First-principles data

trigonal elemental selenium (space group P3221, #154), uniaxial [11-20] strain of -0.8% by PBE+D4 => volume 24.2 A^3/atom [observed: unstrained Se (P3121): volume 27.26 Å³/atom (diffraction)]
NaAsTe2 (space group P4/mbm), at 3 GPa by GGA-PBEsol => ΔV/V_0 -10.56 %